Calculated properties

## Ag$_3$Ga$_2$ in R$\bar{3}$
PET-MAD-S 1.6 (machine-learned potential) results
volume per atom: 17.8 A^3/atom

## KNaPdS2 in Cmc21, (010) surface, 11.0 Å film
r2SCAN results
E$_{surf}$: 0.57 J m⁻²

## La3Pt2Zn4 in C2/m, Ni substituting for Pt, 1 in 6
vdW-DF3-opt2 results
density of states within about 0.4 eV of the Fermi energy: 0.747 states/eV per atom

## Y3IrAl3SnGe in P3
rev-vdW-DF2 results
density of states within about 0.4 eV of the Fermi energy: 0.292 states/eV per atom

## Rb$_2$Mo$_3$As$_3$ in P$\bar{6}$m2, neutral vacancy on the Mo sublattice (VMo) (site 2 of 2), relative to the pure elements, supercell of 32 atoms
MACE-MPA-0 (machine-learned potential) results
remark: doubtful
E$_f$: 1.32 eV

## VSn$_2$ in I4/mcm
PBEsol results
density of states within about 0.2 eV of the Fermi energy: 0.749 states/eV per atom

## GeTe (germanium telluride) in P2$_1$
rVV10 results
volume per atom: 32.1 A^3/atom
experimental value: GeTe (Fm-3m): volume 27.16 Å³/atom (diffraction)

## Ti$_4$Ir$_2$Co in R$\bar{3}$m
r2SCAN results
a-axis length: 4.305 Å
lattice parameter c: 20.82 Å

## HfTi$_4$C$_2$N$_3$(0 0 1) in C2/m, 9.7 Å thick
HSE06 results
remark: doubtful: it includes the strain energy of another functional's geometry
E$_{surf}$: 2.52 J m⁻²

## YSc$_4$Hf(1 1 0) in Amm2, 8.3 Å thick
WC results
workfunction: 3.19 eV

## V$_5$Mo$_7$(1 0 0) in C2/m, 6.5 Å thick
HSE12s results
computed bandgap: 0.00 eV

## Y$_2$SiI$_2$ in R$\bar{3}$m
LDA results
density of states within about 0.4 eV of the Fermi energy: 0.258 states/eV per atom

## LaPtAs, (110) film, about 7 Å thick (on the ordered crystal's own axes), with Eu for the outermost La
PBEsol results
density of states within about 0.2 eV of the Fermi energy: 1.075 states/eV per atom
spin polarization around the Fermi energy: 62.78 %
maximum site-projected spin moment: 6.765 μ_B

## K$_2$B$_2$S$_7$ in P$\bar{1}$, neutral vacancy on the K sublattice (VK), 44-atom host supercell
r2SCAN results
total magnetization of the cell: 0.972 μ_B
maximum site-projected spin moment: 0.056 μ_B

## M-yttrium tantalate(1 1 0) in C2/c, 4.7 Å thick
LDA results
VBM depth below vacuum: 6.67 eV

## AuGaSe$_2$(1 0 1) in I$\bar{4}$2m, 15.4 Å thick
r2SCAN results
E$_{vac}$ − E$_{CBM}$: 4.39 eV

## Al$_2$O$_3$ (alumina) in P2$_1$/c, P-on-O substitution (PO) (site 1 of 3), with 4.17% phosphorus
r2SCAN results
total magnetization of the cell: 1 μ_B
maximum site-projected spin moment: 0.418 μ_B

## Ti$_5$Ru$_3$, (110)-oriented slab, thickness ≈ 9 Å, Ni substituted for the outermost Ru
SOGGA results
workfunction: 4.00 eV

## BiP (bismuth phosphide) in P2/m, neutral vacancy on the Bi sublattice (VBi), 32-atom host supercell
PBEsol results
density of states within about 0.4 eV of the Fermi energy: 0.360 states/eV per atom

## Sr$_2$CaCr$_3$Ni$_3$P$_6$ in F222
MACE-MPA-0 (machine-learned potential) results
ΔE$_f$: -0.77 eV atom⁻¹

## Rb$_2$ZnGe in Cmcm
r2SCAN results
computed maximum bandgap in the neighbourhood of the Fermi energy: 0.699 eV
computed energy gap between occupied and unoccupied states: 0.699 eV

## ZrMoSi in Pnma
r²SCAN+SOC results
density of states within about 0.4 eV of the Fermi energy: 0.434 states/eV per atom

## Sc3MgO in Pm-3m
HSE06 results
volume per atom: 17.9 A^3/atom

## Ca$_2$Ag(10$\bar{1}$0) in P$\bar{6}$2m, 21.2 Å thick
GAM results
workfunction: 2.67 eV